DFT results

compound, space group, case, theory, result, experimental value
monoclinic Si3CS8, C2, -, PBEsol, "harmonic average of the effective mass of holes over crystal directions 1.206 m0; isotropic shear modulus μ (Hill approximation) 11.22 GPa; modulus of elasticity (Hill average) 29.22 GPa; Poisson's ratio (Hill) 0.302; speed of sound (longitudinal, polycrystalline) 4.403 km/s", -
orthorhombic CH4N2Te, Pnma, -, HSE06+BSE, E_B of the lowest-lying direct exciton 1.168 eV; lowest bright exciton energy 2.578 eV, -
monoclinic Cs2BaPb2Te4, C2/m, sheared by +3.6% between the [001] and [010] axes, HSE06, calculated minimum direct energy gap 1.424 eV; harmonic average of the effective mass of holes over crystal directions 0.933 m0; strain energy 0.995 meV per atom; shear stress 0.193 GPa, -
tetragonal Sr2Ti2As2OF2, I4/mmm, -, r²SCAN, ρ_calc 4.938 g/cc; average distance from each atom to its closest neighbor 2.374 Å; lattice parameter along the a axis 4.042 Å; c-axis lattice parameter 19.55 Å; average As-site bond length (4 nearest neighbors) 2.703 Å, a = 4.049 Å